First-principles data

TiCuAg (space group P6/mmm) was studied in PET-OMAD-S (machine-learned potential), where its E_f equals 0.01 eV atom⁻¹.
double perovskite Cs2KTbCl6 was studied in hybrid DFT (HSE06), where its maximum local spin moment equals 5.886 μB.
Within DFT (LDA), NbMoAl6 (space group P4/mmm) (remark: doubtful: it includes the strain energy of another functional's geometry) is found to have an E_f of -0.36 eV atom⁻¹.
Within PET-MAD-S 1.6 (machine-learned potential), In3BAl2Sb6 (space group Pmm2) is found to have a Debye temperature ΘD from the average sound velocity of 233.0 K.
Within PBEsol+SOC, CaFe2Si2 (space group I4/mmm) (-3% strain along the [001] axis, no transverse cell relaxation) is found to have a calculated band gap of 0.00 eV.
Within DFT (PBEsol), Hf3NbC2Si2 (space group P-6m2) (remark: doubtful) is found to have a relative energy vs. P3m1 ordering of -2.015 meV/atom.
Within HSE06+D3, β-acetonitrile (C2H3N) (space group Cmc21) is found to have a unit-cell edge length b of 5.199 Å, a unit cell dimension c of 7.742 Å, a calculated density of 1.128 g/cm^3 and a mean nearest-neighbour distance of 1.112 Å. Experimentally, C2H3N (Cmc21) has a = 6.187, b = 5.282, c = 7.887 Å (206 K, diffraction, on the paper's own axes).
Within Hartree-Fock, CuGa4AlTe8 (space group P-42m) is found to have a strong-absorption onset (α = 10 μm⁻¹) of 6.410 eV, a R at 589 nm of 14.62 %, a real part of the complex refractive index at 589 nm of 2.238, a k (589 nm) of 0.000, a real part of the complex refractive index at 193 nm of 3.092 and a k (193 nm) of 0.155.
Within OFR2, Ta5Nb4 (space group Fmmm) is found to have an electronic DOS in a window of about ±0.2 eV centered on the Fermi energy of 1.359 states/eV per atom.
Within SCAN0, PbBr4 (space group C2/c) (at 8 GPa) is found to have a calculated lowest direct bandgap of 2.591 eV.
Ni4Cu5 (space group I4/mmm) was studied in EAM (force field), where its wavenumber of the lowest-lying optical phonon at the Brillouin zone centre (negative if imaginary) equals 151.7 cm^-1.
KNbO3 (space group Amm2) (+3% shear deformation between [001] and [100]) was studied in mBJ (remark: doubtful), where its hole effective mass mh* harmonically averaged over directions equals 1.838 m_e.
Hg3Zn3S2Se4 (space group P3m1) was studied in optB88-vdW, where its E_f equals -0.52 eV atom⁻¹.
BaZrN2 (space group R-3m) was studied in DFT (PBEsol), where its average vF equals 2.987 10⁵ m/s.
Within PBEsol+DMFT, Ir2Co3PtAl2 (space group Pmmm) (+1% (001) biaxial strain, out-of-plane dimension fixed) is found to have a largest screened d-shell local moment in the paramagnetic phase of 0.819 μB, a max. d-shell μ_inst of 1.631 μB and a quasi-particle mass in units of the bare band mass of 1.901.
C18H16S2 (space group P21/c) (under 1.5 GPa pressure) was studied in r2SCAN+D3(BJ), where its wavenumber of the lowest-lying optical phonon at the Brillouin zone centre (negative if imaginary) equals 45.14 cm^-1.